First-principles data

MACE-MPA-0 (machine-learned potential) predicts that Nb2Si3C5 (R3m, rhombohedral) has a shear modulus (Hill average) of 79.82 GPa, a Young's modulus (Hill average) of 207.7 GPa, an elastic constant C11 of 301.6 GPa, an elastic constant C12 of 116.3 GPa, an elastic constant C13 of 118.7 GPa and an elastic constant C33 of 258.6 GPa. PET-OMAD-S (machine-learned potential) gives GaInS3 (R3c, rhombohedral) a shear modulus (Hill average) of 26.06 GPa, a Young's modulus (Hill average) of 70.45 GPa, an elastic constant C11 of 137.5 GPa, an elastic constant C12 of 69.10 GPa, an elastic constant C13 of 46.35 GPa and an elastic constant C33 of 120.0 GPa. Stillinger-Weber (force field) predicts that Cd6S3TeSe2 (P31m, trigonal) has a shear modulus (Hill average) of 33.02 GPa, a Young's modulus (Hill average) of 82.57 GPa, a highest zone-centre vibration of the computed cell of 357.7 cm⁻¹, an energy of mixing from Cd2SSe and Cd2STe in the P3m1 structure of -0.013 meV/atom, a Poisson's ratio (Hill average) of 0.250 and a longitudinal speed of sound in a polycrystal of 4.294 km/s. MACE-MPA-0 (machine-learned potential) gives ordered Mg0.25Zn0.25Cd0.25Hg0.25Se (Pm, monoclinic) a shear modulus (Hill average) of 16.07 GPa, a Young's modulus (Hill average) of 42.95 GPa, a highest zone-centre vibration of the computed cell of 266.0 cm⁻¹, an energy of mixing from MgCd2HgSe4 and MgZn2HgSe4 in the Pmm2 structure of 2.764 meV/atom, a Poisson's ratio (Hill average) of 0.336 and a longitudinal speed of sound in a polycrystal of 3.489 km/s. revPBE predicts that CuAu-ordered Al0.5Ga0.5N has a shear modulus (Hill average) of 105.0 GPa, a Young's modulus (Hill average) of 264.2 GPa, an energy of mixing from GaN and AlN in the F-43m structure of 3.110 meV/atom, a Poisson's ratio (Hill average) of 0.258, a longitudinal speed of sound in a polycrystal of 8.489 km/s and a transverse speed of sound in a polycrystal of 4.849 km/s. PET-OMat-S (machine-learned potential) gives Cd12Se9TeS2 (Cm, monoclinic) a shear modulus (Hill average) of 15.43 GPa, a Young's modulus (Hill average) of 41.54 GPa, a highest zone-centre vibration of the computed cell of 254.4 cm⁻¹, an energy of mixing from Cd4Se3Te and Cd4Se3S in the Cm structure of -2.031 meV/atom, a Poisson's ratio (Hill average) of 0.346 and a longitudinal speed of sound in a polycrystal of 3.535 km/s. PET-OMat-S (machine-learned potential) predicts that Zr4CN3 (C2/m) has a shear modulus (Hill average) of 142.0 GPa, a Young's modulus (Hill average) of 353.9 GPa, a Poisson's ratio (Hill average) of 0.246, a longitudinal speed of sound in a polycrystal of 7.748 km/s, a transverse speed of sound in a polycrystal of 4.495 km/s and an elastic Debye temperature of 642.1 K. SevenNet-l3i5 (machine-learned potential) predicts that ordered AlIn0.5Ga0.5O3 (R3, rhombohedral) has a shear modulus (Hill average) of 98.51 GPa, a Young's modulus (Hill average) of 252.5 GPa, an elastic constant C11 of 367.4 GPa, an elastic constant C12 of 155.3 GPa, an elastic constant C13 of 100.6 GPa and an elastic constant C33 of 306.4 GPa. PET-OMat-S (machine-learned potential) predicts that WTiO4 (P21/c) has a shear modulus (Hill average) of 92.99 GPa, a Young's modulus (Hill average) of 242.7 GPa, a Poisson's ratio (Hill average) of 0.305, a longitudinal speed of sound in a polycrystal of 6.845 km/s, a transverse speed of sound in a polycrystal of 3.627 km/s and an elastic Debye temperature of 533.5 K. PBEsol predicts that zincblende Si0.5Ge0.5 has a shear modulus (Hill average) of 56.22 GPa, a Young's modulus (Hill average) of 137.0 GPa, an energy of mixing from Si and Ge in the Fd-3m structure of 26.44 meV/atom, a Poisson's ratio (Hill average) of 0.219, a longitudinal speed of sound in a polycrystal of 6.334 km/s and a transverse speed of sound in a polycrystal of 3.801 km/s. rigid-ion Morse (force field) gives cubic perovskite CaSnO3 (Pm-3m) a shear modulus (Hill average) of 94.03 GPa, a Young's modulus (Hill average) of 235.7 GPa, an elastic constant C11 of 315.3 GPa, an elastic constant C12 of 81.21 GPa, an elastic constant C44 of 81.20 GPa and a Poisson's ratio (Hill average) of 0.253. Measurements on CaSnO3 (Pnma) find a shear modulus of 88 GPa (powder, ultrasonic interferometry). r2SCAN gives In3Sb2P (I-4m2, tetragonal) a shear modulus (Hill average) of 23.94 GPa, a Young's modulus (Hill average) of 61.72 GPa, an elastic constant C11 of 87.38 GPa, an elastic constant C12 of 23.84 GPa, an elastic constant C13 of 37.37 GPa and an elastic constant C33 of 66.87 GPa. PBE predicts that Si3As4 (P-43m, cubic) has a shear modulus (Hill average) of 38.80 GPa, a Young's modulus (Hill average) of 95.06 GPa, an elastic constant C11 of 95.80 GPa, an elastic constant C12 of 38.50 GPa, an elastic constant C44 of 47.55 GPa and a Poisson's ratio (Hill average) of 0.225. SevenNet-0 (machine-learned potential) predicts that AgNa3Li4S4 (P-43m, cubic) has a shear modulus (Hill average) of 12.03 GPa, a Young's modulus (Hill average) of 32.63 GPa, a highest zone-centre vibration of the computed cell of 302.9 cm⁻¹ and an energy of mixing from LiAgS and LiNaS in the F-43m structure of -7.637 meV/atom. SevenNet-0 (machine-learned potential) predicts that ordered BeSi0.5Ge0.5AsP (P1, triclinic) has a shear modulus (Hill average) of 23.17 GPa, a Young's modulus (Hill average) of 62.48 GPa and a highest zone-centre vibration of the computed cell of 490.3 cm⁻¹. PET-OMAD-S+D3(BJ) (machine-learned potential) predicts that WMoTeSSe2 (Pm) has a shear modulus (Hill average) of 48.70 GPa, a Young's modulus (Hill average) of 119.5 GPa, a highest zone-centre vibration of the computed cell of 404.7 cm⁻¹, an energy of mixing from WMoS2Se2 and WMoTe2Se2 in the Pm structure of 5.975 meV/atom and a Poisson's ratio (Hill average) of 0.227.